Calculated properties

Task: estimate the GGA-PBE result for Al_Si (site 3 of 5) in Si5C2Ge3 (Cm, monoclinic) (on 1 of 15 sublattice sites).
Answer: ΔE_sub 0.26 eV

Q: What does HSE06@PBE give for a (100)-oriented surface of SnGeO4 (P-421m, tetragonal) (9.2 Å slab)?
A: The VBM depth below vacuum is 9.31 eV.

Task: estimate the MACE-MPA-0 (machine-learned potential) result for a (110)-oriented surface of EuO (Fm-3m, cubic) (5.3 Å slab).
Answer: surface energy per unit area 1.17 J m⁻²

Task: estimate the GGA-PBE result for AgInSeS (I212121).
Answer: ΔHf -0.43 eV atom⁻¹

Q: What does GGA-PBEsol give for a (11-20)-oriented surface of CdZnO2 (P3m1, trigonal) (10.1 Å slab)?
A: The surface energy per unit area is 0.72 J m⁻².

Q: What does GGA-PBE give for a (11-20)-oriented surface of PdHfO3 (R-3, rhombohedral) (5.5 Å slab) (remark: doubtful: the cells may differ in a second way, such as a distortion that only some of them made, so their differences needn't come from the stated change)?
A: The VBM depth below vacuum is 5.84 eV.

Task: estimate the vdW-DF result for a (100)-oriented surface of Al5N3As2 (I-4m2, tetragonal) (3.5 Å slab).
Answer: electron affinity χ 3.37 eV

When undoped SiC (15R, R3m) is measured, the band gap is 2.9 eV (indirect).
Q: What does GGA-PBEsol give for B_C (site 1 of 5) in 15R-SiC (R3m, rhombohedral) (on 1 of 20 sublattice sites)?
A: The theoretical largest energy gap near the Fermi level is 1.298 eV and the theoretical HOMO-LUMO gap is 0.000 eV.

Task: estimate the GGA-PBE result for neutral V_S in a sheet of NbS2 (cell size N_atoms = 36).
Answer: out-of-plane distance between the outermost atoms 3.187 angstrom, mean outward NN displacement Δr around the defect 0.252 angstrom and maximum displacement of a host atom from its unrelaxed position 0.617 angstrom

Q: What does r²SCAN+rVV10 give for a (010)-oriented surface of Si2N2O (Cmc21, orthorhombic) (11.0 Å slab)?
A: The theoretical smallest valence-to-conduction band gap at the same k-point is 3.823 eV.

Task: estimate the r²SCAN+D3(BJ)-ATM result for Bi substituting for Te (next to 3 Zr) in HfZrSe2Te2 (P3m1) (12.5% Bi).
Answer: DOS near EF (about ±0.4 eV) 0.219 states/eV per atom

Task: estimate the GGA-PBE result for CaAgNiP2 (I-4m2, tetragonal) (remark: doubtful: it includes the strain energy of another functional's geometry).
Answer: ΔHf -0.52 eV atom⁻¹

Experimentally, Al2O3 (R-3c) has a mean surface energy of 1 J/m² (from equilibrium with liquid nickel, sessile drop).
Task: estimate the MACE-MPA-0 (machine-learned potential) result for a (0001)-oriented surface of α-Al2O3 (R-3c, rhombohedral) (8.7 Å slab).
Answer: surface energy per unit area 1.56 J m⁻²

Q: What does GGA-PBEsol give for NbMoS4 (Cm, monoclinic) (remark: doubtful)?
A: The DOS near EF (about ±0.4 eV) is 0.433 states/eV per atom.

Task: estimate the r²SCAN result for Au2Pb (I41/amd, tetragonal) (remark: doubtful: the k-mesh, or the interpolation on it, may be too coarse).
Answer: length of lattice vector a 5.716 angstrom, cell parameter along the c axis 7.960 angstrom and average distance from each atom to its closest neighbor 2.994 angstrom

Q: What does GGA-PBEsol give for a 2D form of PdTa2S3Se3 (remark: doubtful)?
A: The E_vac − EF is 5.51 eV.

Q: What does PBE+D3(BJ) give for Pb_In in InGa3Se4 (P3m1, trigonal) (on 1 of 4 sublattice sites)?
A: The length of lattice vector a is 3.854 angstrom, the cell parameter along the c axis is 16.21 angstrom, the average of the 4 shortest interatomic distances from the doping site is 2.776 angstrom and the relative variation of the volume per atom is 1.201 %.

Measurements on undoped HfSiO4 (amorphous) find a band gap of 6.0 eV.
Task: estimate the AM05 result for Al_Si in HfSiO4 (I-4m2, tetragonal) (biaxially strained by +1% in the ordered crystal's own (001) plane, 1 out of 4).
Answer: theoretical largest energy gap near the Fermi level 5.218 eV and theoretical HOMO-LUMO gap 0.000 eV

Q: What does r²SCAN give for a (11-20)-oriented surface of InAlPSb (R3m, rhombohedral) (8.4 Å slab)?
A: The VBM depth below vacuum is 5.14 eV.

Task: estimate the GGA-PBE result for the (110) surface of SnGe5 (C2/m) (7.9 Å film, hydrogen-capped).
Answer: VBM depth below vacuum 4.84 eV

Task: estimate the PBE+D3(BJ) result for a (11-20)-oriented surface of Si2CGe (P3m1, trigonal) (8.6 Å slab).
Answer: DOS near EF (about ±0.2 eV) 0.178 states/eV per atom

Q: What does r²SCAN give for N substituting for O in ThHf2O6 (P-31m) (2.78% N)?
A: The total spin moment ms of the cell is 1 Bohr magnetons and the highest spin magnetic moment among all atomic sites is 0.657 Bohr magnetons.

Q: What does MACE-MPA-0 (machine-learned potential) give for neutral V_O (site 1 of 4) in HfTi2GeO8 (Cmm2, orthorhombic) (24-atom host supercell, chemical potentials taken from the elemental phases)?
A: The formation energy is 3.80 eV.

Task: estimate the GGA-PBEsol result for a (001)-oriented surface of YNbO4 (P21, monoclinic) (10.6 Å slab) (remark: doubtful).
Answer: electron affinity χ 1.15 eV

Measurements on Cu2TlSe2 (I4/mmm) find a formation enthalpy of -118.6 kJ/mol (298 K, EMF of cells with a Cu+ solid electrolyte).
Task: estimate the GGA-PBEsol result for Cu2TlSe2 (I4/mmm, tetragonal).
Answer: ΔHf -0.24 eV atom⁻¹

In the lab, MgO (rock salt, Fm-3m) shows a band gap of 7.7 eV.
Q: What does PBE+D3 give for B3 MgO?
A: The theoretical VBM–CBM gap is 3.58 eV.

Task: estimate the r²SCAN+D3(BJ) result for a 2D form of W4SSe7 (Cm, monoclinic) (thickness of 2 layers) (remark: doubtful).
Answer: VBM depth below vacuum 5.01 eV

Q: What does LDA give for a 2D form of Sb4SSe2Te3 (remark: doubtful)?
A: The VBM depth below vacuum is 5.08 eV.

Q: What does LDA give for Ni3Ga2Sb2 (C2/m) (remark: doubtful: it includes the strain energy of another functional's geometry)?
A: The ΔHf is -0.19 eV atom⁻¹.

Task: estimate the LDA result for a (0001)-oriented surface of La3Sc (P63/mmc, hexagonal) (8.5 Å slab).
Answer: average distance from each atom to its closest neighbor 3.355 angstrom, z_max − z_min of the slab's atomic positions 5.561 angstrom and minimum atomic pair distance r_min 3.176 angstrom

Task: estimate the r²SCAN result for a (110)-oriented surface of W2Cr5 (C2/m, monoclinic) (4.0 Å slab) (remark: doubtful).
Answer: E_vac − EF 4.45 eV

Task: estimate the LDA result for a (100)-oriented surface of HfTi2 (C2/m, monoclinic) (21.2 Å slab).
Answer: DOS near EF (about ±0.2 eV) 1.284 states/eV per atom